Computed values

GGA-PBEsol gives tantala in Pbam (-2% [100] uniaxial strain) a theoretical smallest valence-to-conduction band gap at the same k-point of 2.970 eV. In experiments on unstrained Ta2O5 (Amm2), the band gap is 4.0 eV (powder, diffuse reflectance).
rev-vdW-DF2 gives Pt4In3Sn in I4/mmm an average DOS within approximately ±0.2 eV of the Fermi level of 0.384 states/eV per atom.
r2SCAN+rVV10 gives TiSnS2Te2 in P-3m1 a mean atomic volume of 25.6 A^3/atom.
r²SCAN gives strontium peroxide in I4/mmm (at p = 3 GPa) an electron effective mass m* of 0.58 m_0.
rev-vdW-DF2 gives VMo2TaSe8 in P3m1 (fixed VMo2TaS8 cell) a magnetic moment of 0.06 Bohr magnetons per atom.
GGA-PBEsol predicts that TlSnSbBr6 in P312 (fixed TlGeSbBr6 cell) has a theoretical band gap Eg of 1.43 eV.
r2SCAN+D3(BJ) predicts that carbon dioxide in Pnma (remark: without LO-TO splitting) has a highest-frequency Γ mode without LO–TO splitting of 2417 cm^-1. Experimentally, CO2 (alpha-CO2 (cubic), Pa-3) has a highest zone-centre phonon of 2344 cm⁻¹ (film, 65 K, infrared transmission spectroscopy).
HSE predicts that TaVCo3Cu in R3m has a lowest zone-center optical phonon frequency (negative if imaginary) of -73.55 cm^-1.
r²SCAN gives MgMo5Se8 in F-43m a mean atomic volume of 21.6 A^3/atom.
r²SCAN gives CdMg3Se2Te2 in R3m a harmonic mean of the directional hole effective masses of 0.501 m_0.
r²SCAN predicts that LiNiO2 in C2/c has a volumetric mass density of 4.540 g/cm³, an average nearest-neighbor distance of 1.902 angstrom, an a of 10.04 angstrom, a cell parameter along the b axis of 2.935 angstrom, a c-axis length of 4.898 angstrom and a conventional unit cell angle β of 98.41 °. In experiments on LiNiO2 (R-3m), the density is 4.78 g/cm³.
B3LYP predicts that GaAlAs2 in C2/m has a theoretical band gap Eg of 1.25 eV.
PET-OMat-S (machine-learned potential) predicts that Mo2CrRuN4 in P-3m1 (ordered, space group P-3m1, 18% unlike pairs) has a mean atomic volume of 9.7 A^3/atom.
SevenNet-0 (machine-learned potential) predicts that Sn2GePb in P-6m2 (+0.8% biaxial strain in the (10-10) plane) has a mean atomic volume of 35.4 A^3/atom.
TM predicts that CoAu6Al in P4/mmm (remark: not the ground state; doubtful) has an average DOS within approximately ±0.4 eV of the Fermi level of 0.419 states/eV per atom.
r²SCAN predicts that Lu2Cu2SrPbS6 in Amm2 (-1.5% [100] uniaxial strain) (remark: doubtful) has a harmonic mean of the directional hole effective masses of 1.379 m_0.